Simulation summary

Calculations on orthorhombic RuPt$_{2}$NiAl$_{4}$ (space group Cmmm, orthorhombic) with PBEsol yield a frequency of the lowest Γ-point optical mode (negative values denote imaginary frequencies) of 81.54 cm-1.
With HSE12s, we obtain for rhombohedral lanthanum gallate (space group R-3c, rhombohedral) a computed band gap of 5.9 eV. Experimentally, LaGaO3 (Pnma) has a band gap of 4.4 eV.
With WC, we obtain for trigonal Mn$_{2}$RuC$_{6}$As$_{6}$ (space group P-31m, trigonal) a computed band gap of 0.0 eV.
With vdW-DF-cx, we obtain for CoCu5 (space group Cmmm) a magnetization M of 0.2 Bohr magnetons per atom.
With LDA, we obtain for rhombohedral F (fluorine) (space group R-3m, rhombohedral) (at 4 GPa) (remark: doubtful: the pseudopotential, basis or grid may have caused an error) an atomic volume of 10 Å³/atom.
With TM, we obtain for tetragonal Cs$_{2}$SbOCl$_{5}$ (space group I4mm, tetragonal) an atomic volume of 29 Å³/atom.
Calculations on monoclinic ordered Cd$_{0.25}$Hg$_{0.75}$O (space group Pm, monoclinic) with r²SCAN+D3(BJ) yield a hole eff. mass (directional harmonic avg.) of 1.079 mₑ, a G$_{VRH}$ of 15.20 GPa, an aggregate Young's modulus Y (VRH) of 42.31 GPa, a highest zone-center phonon frequency of the computed cell of 585.9 cm-1 and a Poisson's ratio (Voigt–Reuss–Hill average) of 0.392.
Calculations on rhombohedral CdPtH$_{6}$ (space group R-3, rhombohedral) with SevenNet-l3i5 (machine-learned potential) yield a G$_{VRH}$ of 3.56 GPa, an aggregate Young's modulus Y (VRH) of 10.06 GPa, a C11 of 27.12 GPa, a C12 of 12.51 GPa, a C13 of 13.46 GPa and a C33 of 40.44 GPa.
With r²SCAN, we obtain for monoclinic BaSnS$_{2}$ (space group Pm, monoclinic) a hole eff. mass (directional harmonic avg.) of 0.376 mₑ.
With PET-MAD-S 1.6 (machine-learned potential), we obtain for orthorhombic Sn$_{2}$Pb$_{3}$Si$_{3}$ (space group Cmm2, orthorhombic) (-0.5% equibiaxial strain in (001)) a frequency of the lowest Γ-point optical mode (negative values denote imaginary frequencies) of 22.98 cm-1.
With r²SCAN+D3(BJ)-ATM, we obtain for monoclinic Ca$_{2}$LaTaO$_{6}$ (space group C2/m, monoclinic) a frequency of the lowest Γ-point optical mode (negative values denote imaginary frequencies) of -45.62 cm-1, an ε$_{∞}$ (isotropic average) of 4.121 and an orientationally averaged refractive index in the long-wavelength limit of 2.030.
With PET-OMat-S (machine-learned potential), we obtain for orthorhombic CaNiAu (space group Imma, orthorhombic) an atomic volume of 18 Å³/atom.